Sr₄MgS₅ [I4/mmm, no. 139]
functional: HSE06 hybrid DFT
theoretical band gap Eg: 3.25 eV

Cu₁₂Ga₃Ge [Fmm2, no. 42], +0.5% biaxial strain in the (100) plane
functional: r2SCAN meta-GGA
theoretical band gap Eg: 0.00 eV

SrPbBi₄O₈ [Cm, no. 8], on the lattice of BaSrBi4O8
functional: HSE06+D3
remark: doubtful: it relaxed to a cell whose proportions differ from the given one's by over 8%
theoretical band gap Eg: 3.11 eV

TiRhCoGe [R3m, no. 160], +1.6% biaxial strain in the (0001) plane
functional: DFT (PBEsol)
theoretical band gap Eg: 0.31 eV

BaCoZnAl [R3m], +1.5% biaxial strain in the (11-20) plane
functional: r2SCAN meta-GGA
theoretical band gap Eg: 0.00 eV

Ga₄AlP₅ [I-4m2, no. 119], at 3 GPa
functional: HSE06 hybrid DFT
theoretical band gap Eg: 2.22 eV

Cd3Mg3SSe5 [P3m1]
functional: M06-SX
theoretical band gap Eg: 2.31 eV

AuTlBr₄ [C2/m, no. 12]
functional: HSE06 hybrid DFT
theoretical band gap Eg: 1.52 eV

GeSi4C5 [Cm]
functional: HSE06@PBE
theoretical band gap Eg: 2.29 eV

MoRu₃Ni₂ [Amm2, no. 38], +2% uniaxial strain along [100]
functional: HISS
theoretical band gap Eg: 0.00 eV

α-Si3N4 [P31c], +1.8% shear strain between [0001] and [11-20]
functional: HSE06 hybrid DFT
theoretical band gap Eg: 6.13 eV
measured: unstrained Si3N4 (P31c): optical gap = 5.6 eV (powder, diffuse reflectance edge)

AlSiO₃ [P-31m, no. 162]
functional: HSE06 hybrid DFT
theoretical band gap Eg: 6.82 eV